- w-BN (P63mc), at 5 GPa: HSE06@PBE calculated minimum vertical band gap 10.06 eV; vs expt.: BN (hexagonal (layered), P63/mmc): smallest direct gap 6.42 eV (film, 300 K, photocurrent excitation spectroscopy)
- MgBe2N2 (P-3m1), at 1.5 GPa: r2SCAN meta-GGA calculated minimum vertical band gap 5.818 eV